DFT results

hexagonal Cu3Ba2Si in No. 191; DFT (r2SCAN); ΔHf -0.11 eV atom⁻¹
Ca/MgS(1 ML)/InP(110); DFT-PBEsol; ideal work of separation 1.20 J m-2
tetragonal Ir4LiCsSi4 in No. 123; DFT-PBE; V/N 20.3 Å³/atom
CN|Si1Ge1|H at +0.15% strain with 17×10¹² electrons per cm²; VASP (PBE, rigid bands); ΔEg (Stark) -31 meV; applied gate bias -1.55 V; capacitive equivalent thickness 1.73 nm
B19 IrMo in No. 51, (100) slab; RPBE; DFT-RPBE adsorption energy E_ads of H -0.67 eV; RPBE-calculated adsorption energy E_ads for CO -1.77 eV; RPBE adsorption energy difference ΔE_H − ΔE_CO 1.10 eV
rhombohedral NiGeSb in No. 166; DFT (r2SCAN); D_calc 7.07 g/cm^3; E_coh 3.79 eV atom⁻¹; electronic DOS g(EF) 0.302 per eV per atom
Pd3Pb in Pm-3m; DFT (r2SCAN); ΔHf -0.31 eV atom⁻¹ [experiment: formation enthalpy -118.4 kJ/mol (high-temperature direct synthesis calorimetry)]
10^16.6 cm⁻³ Mg-doped CuAlO2 from growth at 880 °C, Cu share 1 and anion share 1; HSE06 defect energies with PBEsol corrections (remark: in holes, at the solubility limit); log₁₀ of the upper limit on doping in cm⁻³ 16.79
rhombohedral Ni7Y3B2 in No. 166, (0001) slab; PET-MAD; MLIP transition-state energy for N2 dissociation on MLIP-relaxed structures -0.37 eV; adsorption energy of intact N2 from a machine-learned potential, with geometries optimized by the same potential -1.59 eV; machine-learned force field (MLFF) energy of side-by-side N2 dissociation products at MLFF-optimized geometries -1.80 eV
Co2PtCu in R-3m; DFT (r2SCAN); V/N 12.2 Å³/atom
tetragonal BiYO3 in No. 129, (001) slab; r2SCAN+D4; ionization potential 3.50 eV
ZrO2: monoclinic ZrO2 with 1 C and 2 Y added, and 2 Zr removed, structure d99a09; our DFT code (PBEsol); relative energy (starting structure = 0) -0.97 eV
rhombohedral Sr3Li3Si2P2 in No. 160; DFT (r2SCAN); ΔHf -0.76 eV atom⁻¹
diamond (C) containing 10^17.5 B atoms/cm³, synthesized in 10^−1 bar of hydrogen at 800 °C and subsequently heat-treated at 600 °C; our DFT code (r2SCAN) (remark: hydrogen from H2 or its compound with the anion, whichever gives it the lower chemical potential); log10 of the hole concentration in cm⁻³ 16.42; base-10 logarithm of the equilibrium solubility in cm⁻³ 18.31; dopant supersaturation -0.320 eV
675 °C-annealed MoS2 with a WS2 content of 25% and tantalum doping of 10^20.6 cm⁻³ (growth conditions: 1100 °C, anion share 0.6, 10^−4 bar hydrogen); our DFT code (r2SCAN) (remark: hydrogen from H2 or its compound with the anion, whichever gives it the lower chemical potential; an upper limit); common logarithm of the compensating charge per cubic centimetre 12
Y2Ru2Al in P4/mbm; DFT (r2SCAN); D_calc 6.80 g/cm^3; energy above the convex hull of competing phases 49 meV/atom; E_coh 5.34 eV atom⁻¹; electronic DOS g(EF) 0.43 per eV per atom